{"formula": "YSeH", "sg": "P-6m2", "xc": "HSE06", "computed band gap [eV]": 2.31}
{"formula": "CuSnBi", "sg": "R-3m", "case": "at p = 1.5 GPa", "xc": "HISS", "remark": "doubtful", "density of states within about 0.2 eV of the Fermi level [states/eV per atom]": 0.254}
{"formula": "In5Sn3", "sg": "P4/mmm", "xc": "PBEsol", "formation energy [eV/atom]": -0.01}
{"formula": "Hf2ZrTiO8", "sg": "C2/m", "xc": "HSE06", "remark": "doubtful: it includes the strain energy of another functional's geometry", "formation energy [eV/atom]": -3.56}
{"formula": "COSe", "sg": "R3m", "case": "at 4 GPa", "xc": "TASK", "hole mass (harmonic mean over directions) [m_e]": 1.728}
{"formula": "Ba4Ga6O12S", "sg": "I-43m", "xc": "r²SCAN", "median energy of the optical transitions [eV]": 9.123}
{"formula": "WMo8", "sg": "I4/mmm", "xc": "PBEsol", "computed band gap [eV]": 0.00}
{"formula": "WTiNb2O8", "sg": "Cm", "xc": "PBEsol", "volume [Å³/atom]": 12.6}
{"formula": "UAgSn", "sg": "P63/mmc", "xc": "LDA", "remark": "doubtful: it includes the strain energy of another functional's geometry", "formation energy [eV/atom]": 0.08}
{"formula": "As4SiS8", "sg": "F-43m", "case": "at p = 4.5 GPa", "xc": "PBEsol", "hole mass (harmonic mean over directions) [m_e]": 0.537, "median energy of the optical transitions [eV]": 3.658}
{"formula": "Co6BSnPb", "sg": "F-43m", "xc": "PBEsol", "volume [Å³/atom]": 11.8}
{"formula": "Rh6NiPt", "sg": "Cmmm", "xc": "r²SCAN", "formation energy [eV/atom]": 0.00}
{"formula": "Cs2GeBr4", "sg": "I4/mmm", "xc": "PET-MAD-S 1.6 (machine-learned potential)", "elastic constant C44 [GPa]": 2.81, "Poisson's ratio (Hill average)": 0.319, "longitudinal speed of sound in a polycrystal [km/s]": 2.503, "transverse speed of sound in a polycrystal [km/s]": 1.291, "elastic Debye temperature [K]": 126.8}
{"formula": "Pt2CuAgGa4", "sg": "Pm", "case": "fixed Pt2AgAuGa4 cell", "xc": "HSE12s", "computed band gap [eV]": 0.00}
{"formula": "CaGaAsO", "sg": "P63mc", "xc": "HISS", "elastic Debye temperature [K]": 379.9}
{"formula": "Ga2Al5N4Bi3", "sg": "R3m", "xc": "PET-OMAD-S (machine-learned potential)", "formation energy [eV/atom]": -0.50}
{"formula": "Sr4N2FBr", "sg": "R-3m", "xc": "r²SCAN", "remark": "doubtful", "hole mass (harmonic mean over directions) [m_e]": 2.956}
{"formula": "C18H10Cl2N2", "sg": "P2_1/c", "lab value": "volume = 10.05 Å³/atom (113 K, diffraction)", "xc": "r2SCAN+D3(BJ)", "volume [Å³/atom]": 10.1}
{"formula": "Rh2CoSi", "sg": "I4/mmm", "xc": "LDA", "density of states within about 0.2 eV of the Fermi level [states/eV per atom]": 1.019, "mean Fermi velocity [10⁵ m/s]": 2.583, "spin polarisation near the Fermi level [%]": -19.31, "shear modulus (Hill average) [GPa]": 94.31, "Young's modulus (Hill average) [GPa]": 253.1, "elastic constant C11 [GPa]": 322.8}
{"formula": "Zr5Cr", "sg": "Cmmm", "xc": "EV93", "density of states within about 0.2 eV of the Fermi level [states/eV per atom]": 1.457, "spin polarisation near the Fermi level [%]": -15.15, "largest spin moment on one atom [μB]": 2.631}
{"formula": "CaAlCuS3", "sg": "Cmcm", "xc": "MACE-MPA-0 (machine-learned potential)", "formation energy [eV/atom]": -1.10}
{"formula": "Y4SeTe2", "sg": "R-3m", "xc": "LDA", "remark": "doubtful: it includes the strain energy of another functional's geometry", "formation energy [eV/atom]": -1.28}
{"formula": "Tl2SeCl4Br2", "sg": "I4/mmm", "case": "+3% biaxial strain in the (001) plane", "xc": "LDA", "remark": "doubtful", "hole mass (harmonic mean over directions) [m_e]": 1.356}
{"formula": "MnGa2SbO8", "sg": "Cmmm", "xc": "optB86b-vdW+U", "magnetic moment [μB/atom]": 0.18}
{"formula": "MnAg10", "sg": "C2/m", "case": "fixed MnPd10 cell", "xc": "PBEsol", "computed band gap [eV]": 0.00}
{"formula": "wurtzite MgTe", "sg": "P63mc", "case": "-1.5% uniaxial strain along [11-20]", "xc": "r²SCAN", "hole mass (harmonic mean over directions) [m_e]": 0.610, "energy relative to the unstrained cell [meV/atom]": 0.908, "uniaxial stress, positive in tension [GPa]": -0.574}
{"formula": "MgZr3Pt2", "sg": "P4/mmm", "xc": "MS-PBEl", "computed band gap [eV]": 0.00}
{"formula": "C10H14MgN4O8", "sg": "P-1", "case": "at p = 3 GPa", "xc": "OFR2", "remark": "doubtful", "hole mass (harmonic mean over directions) [m_e]": 8.214}
{"formula": "CdMg3S3Te", "sg": "R3m", "xc": "PET-OMat-S (machine-learned potential)", "formation energy [eV/atom]": -1.08}
{"formula": "NiIrPt4Al8", "sg": "P2/m", "xc": "optPBE-vdW", "density of states within about 0.4 eV of the Fermi level [states/eV per atom]": 0.268}
{"formula": "orthorhombic ZnSiN2", "sg": "Pna21", "case": "+3% shear strain between [001] and [100]", "xc": "mBJ", "computed band gap [eV]": 4.38}
{"formula": "CoNi3Se4", "sg": "P-43m", "case": "-0.5% biaxial strain in the (110) plane", "xc": "PBEsol+SOC", "magnetic moment [μB/atom]": 0.17}